Calculated properties

When GeS2 (I-42d) (+2% biaxial strain in the (100) plane) is calculated with PBEsol+D3(BJ), the volume is 22 Å³ per atom. Experimentally, unstrained GeS2 (I-42d) has a volume of 22.88 Å³/atom (diffraction).
We ran r²SCAN on BaPt3B (P4mm) and found that its volume is 18 Å³ per atom.
We ran rVV10 on C₁₆H₁₀CdN₄O₂ (P1̄) and found that its volume is 10 Å³ per atom.
When trisodium hexafluorochromate (P3̄1c) is calculated with r²SCAN, the volume is 13 Å³ per atom. Experimentally, Na3CrF6 (P21/c) has a volume of 12.39 Å³/atom (diffraction).
When Nb₂Lu₂O₇ (Fd3̄m) is calculated with GGA-PBEsol, the volume is 12 Å³ per atom.
When Ga₂TeSe₂ (P1) is calculated with r²SCAN, the volume is 28 Å³ per atom. Measurements on Ga2TeSe2 (I41md) find a volume of 28.26 Å³/atom (diffraction).
We ran HSE06+D3 on CIN (R3m) (P = 1 GPa) and found that its volume is 25 Å³ per atom.
When Au8Li (I4/mmm) is calculated with MACE-MPA-0 (machine-learned potential), the volume is 18 Å³ per atom.